Simulation summary

r2SCAN-L run on SrYAuSe3 (Cmcm, No. 63) finished: calculated band gap = 1.45 eV
DFT-r2SCAN run on CaYCuGa (F-43m, No. 216) (remark: doubtful) finished: λ_e-ph = 0.830, average distance an electron travels between collisions at room temperature = 3.087 nm
SCAN run on TaRhCu2 (I4/mmm, No. 139) finished: volume per atom = 13.4 Å³ per atom
DFT-r2SCAN run on MgMoSe4 (C2/c), -3% biaxial strain in the (010) plane finished: density of states within about 0.4 eV of the Fermi energy = 0.394 states/eV per atom
DFT-HSE06 run on Sr6AlFeO2 (Fm-3m, No. 225), -1.5% uniaxial strain along [111], other dimensions held (remark: doubtful: the run may have ended in a false, metastable or unconverged electronic or spin state) finished: maximum site-projected spin moment = 3.422 μ_B
DFT-PBEsol run on NbTi2C2N (P3m1, No. 156) finished: bulk elastic modulus = 288 GPa
HSE12s run on ZrNi2Si2 (I4/mmm) finished: volume per atom = 13.4 Å³ per atom; vs expt.: volume = 13.61 Å³/atom (diffraction)
DFT-PBEsol run on SrZrPt2 (P4/mmm, No. 123) finished: formation energy from the elements = -0.88 eV/atom
MACE-MPA-0 (machine-learned potential) run on In3YSb2Se6 (Cm, No. 8) finished: formation energy from the elements = -0.62 eV/atom
DFT-PBEsol run on BeHg2Zn2Se5 (I-4m2, No. 119) finished: C13 = 52.17 GPa, C33 = 86.21 GPa, C44 = 31.95 GPa, ν_H = 0.329, longitudinal acoustic velocity (polycrystalline average) = 3.749 km/s, polycrystalline transverse sound velocity = 1.892 km/s
BEEF-vdW run on BaScGeF (P4/nmm, No. 129), +2% biaxial strain in the (110) plane finished: strain energy per atom = 4.291 meV atom⁻¹, avg. in-plane stress (+ = tension) = 1.397 GPa
DFT-PBEsol run on GaPSSe3 (P1, No. 1), +1% biaxial strain in the (001) plane finished: static dielectric constant ε_0 = 10.5
optB86b-vdW+U run on CaMn2O8 (P-3m1, No. 164) finished: lowest optical-branch frequency at the BZ center (negative for an imaginary mode) = 53.93 cm^-1
MACE-MPA-0 (machine-learned potential) run on Ti2TaNb3 (P3m1, No. 156) finished: C44 = 29.76 GPa, ν_H = 0.411, longitudinal acoustic velocity (polycrystalline average) = 4.571 km/s, polycrystalline transverse sound velocity = 1.775 km/s, Debye temperature Θ_D from the average sound velocity = 229.1 K
r2SCAN-L run on Hf2PdIr (Fm-3m) finished: density of states within about 0.2 eV of the Fermi energy = 0.795 states/eV per atom
PET-OMat-S (machine-learned potential) run on Mg2HgZnSe4 (Pmm2, No. 25) finished: formation energy from the elements = -0.84 eV/atom
DFT-HSE06 run on In3NSb2 (I-4m2, No. 119) finished: lowest optical-branch frequency at the BZ center (negative for an imaginary mode) = 29.66 cm^-1
DFT-r2SCAN run on AlHfBi (P4/nmm), on the lattice of MgHfBi finished: lowest optical-branch frequency at the BZ center (negative for an imaginary mode) = 53.52 cm^-1
r2SCAN+D3(BJ)-ATM run on CaZn2GaAl (C2, No. 5) finished: density of states within about 0.4 eV of the Fermi energy = 0.325 states/eV per atom
DFT-HSE06 run on AlB3As2P2 (Fmm2, No. 42) finished: mean bond length at the Al site for 4-fold coordination = 2.315 Å
DFT-PBEsol run on beta-Sn (I41/amd) finished: bulk resistivity at room temperature = 9.8 μΩ·cm; vs expt.: resistivity = 11.5 μΩ cm (polycrystal, 273 K, handbook value)
DFT-HSE06 run on GeSe2 (P-3m1, No. 164) (remark: doubtful: it relaxed to a cell whose proportions differ from the given one's by over 8%) finished: calculated band gap = 0.49 eV; vs expt.: GeSe2 (amorphous, glass): optical gap = 2.24 eV (approximate)
PET-OMat-S (machine-learned potential) run on SrCa2Cd (P4mm, No. 99) finished: lowest optical-branch frequency at the BZ center (negative for an imaginary mode) = 70.25 cm^-1
DFT-r2SCAN run on Cu2TiTe3 (Imm2, No. 44) finished: formation energy from the elements = -0.33 eV/atom